monoclinic ordered Ga0.75Al0.125In0.125P (space group Pm), +1.6% axial strain in the [010] direction by CHGNet 0.3.0+D3(BJ) (machine-learned potential) -> volume 20.7 Å³/atom
monoclinic Al3GaIn2N6 (space group Cm) by PBE+D3 (remark: doubtful: it includes the strain energy of another functional's geometry) -> formation energy -0.78 eV/atom
cubic Ba2NbO6Zr (space group Fm-3m) by PBE -> bulk modulus 159 GPa
KCl (space group P63/mmc) by PBE -> formation energy -1.94 eV/atom; vs measured: KCl (cubic, Fm-3m): formation enthalpy = -436.7 kJ/mol
TaW6 (space group I4/mmm), +0.75% biaxial strain in the (001) plane by PBE -> volume 16.6 Å³/atom
cubic Br3CsPb (space group Pm-3m), at the lattice parameters of CsPbI3 by PBEsol -> bulk modulus 8 GPa; vs measured: unstrained Br3CsPb (Pnma): bulk modulus = 15.5 GPa
ordered NbSe1.5Te0.5, nanosheet by PBE -> formation energy -0.75 eV/atom
orthorhombic As2BSc (space group Amm2) by PBE -> density of states within about 0.4 eV of the Fermi level 0.251 states/eV per atom
CaCO3 (space group Pnma), +0.8% biaxial strain in the (001) plane by PET-OMat-S (machine-learned potential) -> volume 13.0 Å³/atom; vs measured: unstrained CaCO3 (Pnma): volume = 11.35 Å³/atom (diffraction)
tetragonal K2La2O10Zr3 (space group I4/mmm) by CHGNet 0.3.0 (machine-learned potential) -> lowest optical phonon at the zone centre (negative if imaginary) -105.2 cm⁻¹
orthorhombic MoReS8W2 (space group Pmm2) by GFN1-xTB (tight binding) (remark: doubtful: it relaxed to a cell whose proportions differ from the given one's by over 8%) -> density of states within about 0.4 eV of the Fermi level 0.217 states/eV per atom, shear modulus (Hill average) 25.17 GPa, Young's modulus (Hill average) 65.66 GPa
orthorhombic ordered W0.25Mo0.75Te2 (space group Pmm2), +1% biaxial strain parallel to (010) by HSE06@PBE -> calculated smallest direct gap 1.285 eV
monoclinic AsIn3PSb (space group Cm), under biaxial strain of +2.4% in the (100) plane, other dimensions fixed by PBE -> calculated band gap 0.00 eV
tetragonal NbRu2Ti (space group P4/mmm), uniaxial ε_[110] = -2.25%, ε⊥ = 0 by r2SCAN (remark: without LO-TO splitting) -> highest zone-center phonon frequency 313 cm-1
PtPd5Si3 (space group Amm2), +2.25% uniaxial strain along [001] by PBE -> lattice constant a 3.546 Å, lattice constant b 11.10 Å, lattice constant c 6.674 Å, density 10.26 g/cm³, mean distance to the nearest neighbour 2.476 Å, shortest distance from Pt to its first shell of neighbours 2.409 Å
orthorhombic TiW7 (space group Cmmm) by GFN1-xTB (tight binding) -> volume 16.7 Å³/atom